Benchmark for Rb2YGaSi4O12 (C2/c)

Volume. Measurements give 15.22 Å³/atom (293 K, diffraction). Calculations give 15.23 Å³/atom with DFT (r2SCAN).